Computed values

According to r²SCAN, CsGaSe2 (space group C2/c) (at 1.5 GPa) has a static dielectric constant of 7.4. According to HSE06, CsNaS (space group P4/nmm) has a calculated smallest direct gap of 3.591 eV. At the BEEF-vdW level, ordered BaIn0.5Ga1.5 (space group Cm) shows a calculated band gap of 0.00 eV. According to r²SCAN, AgAlSnTe4 (space group I-4) has a mean electron effective mass of 0.40 m_e. At the HSE06 level, Na2SrBiF (space group P4/mmm) shows a volume of 24.4 Å³/atom. At the AM05 level, NbRu2Al (space group Fm-3m) (+0.5% uniaxial strain along [111]) shows a density of states within about 0.2 eV of the Fermi level of 0.083 states/eV per atom, an energy relative to the unstrained cell of 0.330 meV/atom and a uniaxial stress, positive in tension of 1.539 GPa. At the r²SCAN level, GaAl2N3 (space group P3m1) (+1% biaxial strain parallel to (0001)) shows a lowest optical phonon at the zone centre (negative if imaginary) of 152.2 cm⁻¹, a mean lattice thermal conductivity at 300 K of 127.2 W/(m K), a lattice thermal conductivity across the c axis at 300 K of 151.8 W/(m K), a lattice thermal conductivity along the c axis at 300 K of 77.84 W/(m K) and a mean lattice thermal conductivity at 300 K with a single isotope of each element of 134.3 W/(m K). According to HSE06, alpha′-Ag3In (space group Pm-3m) has a calculated band gap of 0.00 eV. At the r2SCAN+D3(BJ) level, ordered In0.5Ga0.5Se0.5Te0.5 (space group P3m1) shows a mean electron effective mass of 0.13 m_e. At the r²SCAN level, Cs2Pd2PtSe4 (space group Fmmm) (-0.75% biaxial strain parallel to (010)) shows a lattice constant a of 6.470 Å, a lattice constant b of 11.43 Å, a lattice constant c of 14.30 Å, a density of 6.216 g/cm³, a mean distance to the nearest neighbour of 2.763 Å and a shortest distance from Cs to its first shell of neighbours of 3.783 Å. At the PET-OMat-S (machine-learned potential) level, BaHfAs2 (space group P63/mmc) shows an elastic constant C44 of 49.14 GPa, a Poisson's ratio (Hill average) of 0.259, a longitudinal speed of sound in a polycrystal of 3.947 km/s, a transverse speed of sound in a polycrystal of 2.250 km/s and an elastic Debye temperature of 248.7 K. According to PET-MAD-S 1.6 (machine-learned potential), HfZrTi2Ge2Si6 (space group C2) has a shear modulus (Hill average) of 85.12 GPa, a Young's modulus (Hill average) of 207.0 GPa, a highest zone-centre vibration of the computed cell of 378.7 cm⁻¹, an energy of mixing from HfTiGeSi3 and ZrTiGeSi3 in the C2 structure of -0.267 meV/atom, a Poisson's ratio (Hill average) of 0.216 and a longitudinal speed of sound in a polycrystal of 6.255 km/s. According to LAK, Ba2H3Br (space group P-3m1) has a formation energy of -1.21 eV/atom. According to PBEsol, Nb4Li3 (space group P6/mmm) (remark: without LO-TO splitting) has a highest zone-center phonon frequency of 586 cm-1. At the r²SCAN level, Ti2MoVN4 (space group P3m1) shows a density of states within about 0.2 eV of the Fermi level of 0.438 states/eV per atom, a spin polarisation near the Fermi level of -13.03 % and a largest spin moment on one atom of 0.757 μB. At the PBEsol level, Sr3AsBr3 (space group Pm-3m) (on the lattice of Sr3SbBr3) shows a calculated band gap of 1.51 eV. At the HSE06 level, ScRhIn5 (space group P4/mmm) shows a calculated band gap of 0.00 eV. According to PBEsol, BaBiO3 (space group R3) has a volume of 17.9 Å³/atom. Experiment gives BaBiO3 (C2/m) a volume of 16.35 Å³/atom (diffraction). At the HSE06 level, Sc2ZnO4 (space group R3m) (under 4 GPa pressure) shows a calculated band gap of 4.50 eV. At the PBEsol level, Tl2In3Cl2Br3 (space group Cm) (remark: doubtful) shows a mean electronic relative permittivity of 6.074 and a long-wavelength refractive index (mean over directions) of 2.465. At the r²SCAN level, SrZrSO6 (space group P312) (+2.4% [11-20]/[0001] shear strain) (remark: without LO-TO splitting) shows a highest zone-center phonon frequency of 753 cm-1. According to PET-OMat-S (machine-learned potential), ordered In0.2Al0.8As0.2Sb0.8 (space group R3m) has a formation energy of -0.16 eV/atom. According to HSE06, CaMgYWO6 (space group Cm) has a density of states within about 0.2 eV of the Fermi level of 0.239 states/eV per atom. According to r²SCAN, YAlN2 (space group P3m1) (uniaxially strained by -3% along [1-100]) has a mean transverse strain of 0.959 %. According to vdW-DF2, Ru2GaP (space group P4/mmm) has a formation energy of -0.07 eV/atom. At the PBEsol level, VGaF6 (space group R-3) (under biaxial strain of +2.25% in the (0001) plane, other dimensions fixed) shows a net magnetic moment of 0.25 μB/atom. According to MS2, Nb2TiMo4 (space group R3m) has a density of states within about 0.2 eV of the Fermi level of 0.780 states/eV per atom. At the HSEsol level, ZrPt5 (space group Cmmm) shows a calculated band gap of 0.00 eV. At the PBEsol level, TaRhCoZn (space group I-4m2) shows a density of states within about 0.2 eV of the Fermi level of 0.368 states/eV per atom, a mean Fermi velocity of 5.217 10⁵ m/s, a shear modulus (Hill average) of 86.98 GPa, a Young's modulus (Hill average) of 232.2 GPa, an elastic constant C11 of 293.8 GPa and an elastic constant C12 of 190.8 GPa. According to PBEsol, La2CoNiSe6 (space group R-3) has a volume of 20.5 Å³/atom. At the HSE06+D3(BJ) level, ordered LuI0.5Cl0.5Br2 (space group P1) (fixed In2IClBr4 cell) shows a calculated band gap of 4.23 eV. At the PBEsol level, Ca3Al2As4 (space group C2/c) (remark: doubtful) shows a static dielectric constant of 19.3.